Relaxed structures from a DFT study of Ce on Zr's site in HfZrO4 (Cmmm)

They can include metastable forms and reference structures, such as a clean host or a free molecule. Learned potentials proposed many of the starting structures, and made any amorphous part.

A periodic cell (CeHf12O48Zr11, charge +1, net moment 1 μB), relaxed in DD-RSH-CAM with forces of up to 0.21 eV/Å left:
72
Lattice="6.855 -6.8707 0 -6.855 -6.8707 0 0 0 -9.7154" pbc="T T T"
O 1.323 -10.272 -9.706
O 2.107 -6.867 -9.707
O 1.323 -3.459 -9.706
O 0.022 -12.419 -8.116
Zr -0.013 -10.299 -8.094
O -3.44 -9.037 -8.109
O 3.427 -8.948 -8.089
O -0.065 -8.178 -8.09
Zr 3.417 -6.865 -8.071
O -0.064 -5.556 -8.091
O 3.426 -4.784 -8.089
O -3.442 -4.696 -8.109
Zr -0.013 -3.434 -8.094
O 0.017 -1.316 -8.114
Ce -3.197 -6.866 -8.044
O -1.34 -10.313 -6.473
O 1.319 -10.288 -6.482
Hf 3.414 -10.264 -6.462
Hf -6.835 -6.867 -6.474
O 2.13 -6.866 -6.46
O 4.779 -6.865 -6.484
Hf 3.413 -3.468 -6.463
O -1.34 -3.423 -6.473
O 1.319 -3.444 -6.482
O -4.749 -6.867 -6.431
Hf 0.07 -6.866 -6.446
O -2.022 -6.864 -6.292
O 0.003 -12.414 -4.851
Zr -0.009 -10.303 -4.853
O -3.448 -8.983 -4.861
O 0.056 -8.201 -4.85
O -3.449 -4.749 -4.86
Zr -0.008 -3.431 -4.853
O 0.002 -1.319 -4.851
O 3.435 -8.969 -4.838
Zr -3.489 -6.866 -4.833
Zr 3.494 -6.865 -4.849
O 0.057 -5.532 -4.849
O 3.434 -4.764 -4.837
O -2.053 -6.867 -3.288
Hf 0.055 -6.867 -3.252
O 2.126 -6.867 -3.259
Hf -3.438 -10.29 -3.239
O -1.338 -10.281 -3.231
O 1.325 -10.324 -3.234
Hf 3.417 -10.313 -3.239
Hf -6.848 -6.867 -3.228
O -4.75 -6.867 -3.217
O 4.772 -6.866 -3.218
O -1.338 -3.452 -3.231
O 1.325 -3.408 -3.234
Zr -3.289 -6.865 -1.744
O -0.008 -12.412 -1.6
Zr 0 -10.296 -1.618
O -3.453 -8.956 -1.586
O 3.418 -8.966 -1.635
O 0.039 -8.193 -1.631
Zr 3.392 -6.865 -1.645
O 0.04 -5.541 -1.631
O -3.454 -4.776 -1.586
O 3.417 -4.767 -1.635
Zr 0 -3.438 -1.618
O -0.01 -1.322 -1.601
O -4.814 -6.872 -0.133
O -2.028 -6.866 -0.144
O -1.337 -10.318 -0.003
Hf 3.422 -10.246 -0.005
Hf 0.06 -6.867 -0.017
O 4.706 -6.866 -0.006
Hf 6.686 -6.868 -0.005
Hf 3.422 -3.484 -0.005
O -1.337 -3.416 -0.003
